Within r²SCAN, alpha-titanium(III) oxide is found to have a V/N of 10 A^3/atom. Measurements on Ti2O3 (R-3c) find a volume of 10.53 Å³/atom (diffraction).
Within PET-MAD-S 1.6 (machine-learned potential), Hg6S2TeSe3 [P1] is found to have a V/N of 29 A^3/atom.
Within SCAN, half-Heusler TiIrSb is found to have a V/N of 19 A^3/atom.
Pb3SnSe4 [#166] was studied in HISS, where its V/N equals 29 A^3/atom.
Within r2SCAN+D3(BJ), HfPtSe3Te [#156] (+1.5% biaxial strain parallel to (0001)) is found to have a V/N of 25 A^3/atom.
Sn6SiC [#156] was studied in PET-OMat-S (machine-learned potential), where its V/N equals 29 A^3/atom.
WNi3 [Pm-3m] was studied in EAM (force field), where its V/N equals 12 A^3/atom.
monoclinic gallium(III) sulfide (-1.5% strain applied along the [010] axis) was studied in r²SCAN, where its V/N equals 22 A^3/atom. When unstrained Ga2S3 (Cc) is measured, the volume is 21.34 Å³/atom (294 K, diffraction).
InAl4BAs6 [P3m1] was studied in SevenNet-0 (machine-learned potential), where its V/N equals 23 A^3/atom.
Ta8Ni3C [#89] was studied in GGA-PBEsol, where its V/N equals 15 A^3/atom.
AgCuAl2Se4 [#121] was studied in r2SCAN+rVV10, where its V/N equals 23 A^3/atom.
Within HSE, MgPd3Pt2 [#164] is found to have a V/N of 15 A^3/atom.
A15 Nb3Si [#223] (+1% strain applied along the [110] axis) was studied in optB86b-vdW, where its V/N equals 17 A^3/atom. In the lab, unstrained Nb3Si (Pm-3m) shows a volume of 18.79 Å³/atom (diffraction).
Within SevenNet-0 (machine-learned potential), NbZr2 [#191] is found to have a V/N of 21 A^3/atom.
Pb2CdO2Cl2 [#12] was studied in r2SCAN+rVV10, where its V/N equals 21 A^3/atom.
ReMoS3Te [#156] was studied in HSE06+D3(BJ), where its V/N equals 18 A^3/atom.
Within PET-OMAD-S (machine-learned potential), Sn3Ge3Si2 [R3m] is found to have a V/N of 26 A^3/atom.
Within MACE-MPA-0 (machine-learned potential), AgCuAsO4 [#82] is found to have a V/N of 15 A^3/atom.
Within vdW-DF, alpha-titanium [#194] (+1.2% biaxial strain parallel to (10-10)) is found to have a V/N of 18 A^3/atom. As measured, unstrained Ti (P63/mmc) has a volume of 17.66 Å³/atom (diffraction).
Within rSCAN, TaRhCo [#194] is found to have a V/N of 14 A^3/atom.
Y2S [P63mc] was studied in r²SCAN, where its V/N equals 26 A^3/atom.
SnSi7 [#25] was studied in LDA, where its V/N equals 21 A^3/atom.
Within HSE, TaWN2 [#36] is found to have a V/N of 10 A^3/atom.
In2Al2N3As [#6] (-1% biaxial strain parallel to (001)) was studied in GGA-PBEsol, where its V/N equals 15 A^3/atom.
Within r2SCAN+D3(BJ)-ATM, CsNaPdH2 [#107] (-1.5% biaxial strain parallel to (001)) is found to have a V/N of 21 A^3/atom.
LiTiIrSn [#216] was studied in LDA, where its V/N equals 15 A^3/atom.
Cd3Hg2S4Te [#44] was studied in r²SCAN, where its V/N equals 27 A^3/atom.
SiGe5 [#115] was studied in HISS, where its V/N equals 22 A^3/atom.
Zr3VP4 [P3m1] was studied in HISS, where its V/N equals 17 A^3/atom.
Within TPSSh, BeAg2TiS4 [#121] is found to have a V/N of 20 A^3/atom.
YNi2Zn3 [#191] was studied in GGA-PBEsol, where its V/N equals 15 A^3/atom.
CaPdSi [#129] was studied in GGA-PBEsol, where its V/N equals 20 A^3/atom.